BeTe (space group F-43m) was studied in RS-DDH, where its calculated band-gap energy equals 2.7 eV. In experiments on it, the band gap is 2.8 eV. KLuS₂ (space group P3̄m1, No. 164) was studied in HSE, where its calculated band-gap energy equals 3.5 eV. When KLuS2 (R-3m) is measured, the optical gap is 4.03 eV (at room temperature, by photoluminescence excitation, on Eu-doped single-crystalline platelets).